KLaHfTiO6 (F-43m, No. 216), external pressure of 8 GPa; HSE03; theoretical smallest direct gap: 3.688 eV
ordered Sn0.25Ge0.25Si0.5O2 (C2/m, No. 12); GW (G0W0@PBE); theoretical smallest direct gap: 4.773 eV
ordered ZnS0.25Se0.375Te0.375 (Pm, No. 6), (001) biaxial strain, ε = -1.5%; PBE0@PBE; theoretical smallest direct gap: 1.977 eV
ordered Cs0.5K0.5YCdN2 (I-42m, No. 121), (001) plane strained biaxially by +1.6%, remaining dimensions unchanged; WC; theoretical smallest direct gap: 1.063 eV
ilmenite-type zinc tin trioxide, (0001) biaxial strain, ε = +2%; GLLB-SC; theoretical smallest direct gap: 3.201 eV [expt.: unstrained ZnSnO3 (R-3): band gap = 3.7 eV (powder, optical absorption)]
chalcopyrite silver aluminium diselenide, external pressure of 3 GPa; PBE; theoretical smallest direct gap: 1.255 eV [expt.: AgAlSe2 (I-42d) at ambient pressure: band gap = 2.7 eV (powder, diffuse reflectance)]
Si3P4 (P6_3/m, No. 176), external pressure of 4 GPa; HSE06+D3(BJ); theoretical smallest direct gap: 0.587 eV
ordered Cd0.5Zn0.5Se (P3m1, No. 156); PBE; theoretical smallest direct gap: 0.623 eV [expt.: Cd0.5Zn0.5Se (alloy, F-43m): band gap = 2.1 eV (experimental value quoted from Adachi's 2009 compilation)]
Mg2CdZnO4 (P4/mmm), +2% biaxial strain in the (110) plane, other dimensions held; PBEsol (remark: doubtful: the gap is so narrow that the bands may be crossed or inverted); theoretical smallest direct gap: 1.850 eV
ordered Sn0.25Si0.75O2 (Cmmm, No. 65); PBEsol; theoretical smallest direct gap: 3.331 eV
LaYTa2O8 (C2); PBE0@PBE; theoretical smallest direct gap: 6.842 eV
TiSi5C6 (P3m1, No. 156); HSE06; theoretical smallest direct gap: 1.996 eV